DFT results

| formula | symmetry | case | method | remark | result | experiment |
|---|---|---|---|---|---|---|
| Fe₃Co₃Pt₂ | No. 47 | +0.75% [100] uniaxial strain | DFT (PBEsol) | - | average volume per atom 12 Å3/atom | - |
| CSi₃ | No. 115 | under an applied pressure of 9 GPa | GFN1-xTB (tight binding) | - | DOS at the Fermi level 0.116 states/eV per atom | - |
| rhombohedral BiFeO₃ | No. 161 | under an applied pressure of 2 GPa | PBEsol+U | - | calculated band gap Eg 2.4 eV | - |
| ScTaMo2 | P2/m | -2% biaxial strain in the (001) plane | PET-OMAD-S (machine-learned potential) | - | average volume per atom 16 Å3/atom | - |
| ScIn₃O₆ | No. 164 | - | DFT (PBE) | - | calculated band gap Eg 1.1 eV | - |
| TiSn2S6 | - | sheet | DFT (PBE) | - | E_vac − E_CBM 5.8 eV | - |
| Ti₂NbVO₈ | No. 71 | -0.8% (010) biaxial strain | PBE+rVV10L | - | magnetic moment 0.2 Bohr magnetons per atom | - |
| Y2PdInSn4 | P4/mmm | - | PET-OMat-S (machine-learned potential) | - | C44 25.26 GPa | - |
| Li3WBr6 | Fm-3m | - | DFT (PBEsol) | - | DOS near EF (about ±0.2 eV) 0.859 states/eV per atom | - |
| W2SSe3 | P3m1 | - | DFT (PBE) | doubtful: it includes the strain energy of another functional's geometry | formation energy -0.6 eV atom⁻¹ | - |
| HfSnO4 | Cmmm | - | PBE0@PBE | - | calculated lowest direct bandgap 4.649 eV | - |
| In4GaAlP6 | Cm | -3% uniaxial strain along [100] | DFT (PBE) | doubtful: the cell isn't fully relaxed | average volume per atom 24 Å3/atom | - |
| cubic perovskite PbSnO3 | Pm-3m | - | DFT-LDA | doubtful | calculated band gap Eg 1.6 eV | PbSnO3 (Fd-3m): band gap = 2.8 eV (powder, UV-vis diffuse reflectance) |
| rock-salt CsI | - | -3% (001) biaxial strain | r2SCAN meta-GGA | - | average electron effective mass 0.35 m_e | unstrained CsI (CsCl type, Pm-3m): electron mass = 0.42 m_e (band mass, not polaron mass) |
| W₈CoNiSi₂ | No. 89 | -1.5% (001) biaxial strain | DFT (PBEsol) | - | DOS near EF (about ±0.4 eV) 0.557 states/eV per atom; strain energy 12.38 meV/atom; average in-plane normal stress (+ tensile, − compressive) -9.331 GPa | - |
| TiMg | No. 221 | - | r2SCAN+rVV10 | doubtful: it includes the strain energy of another functional's geometry | formation energy 0.3 eV atom⁻¹ | - |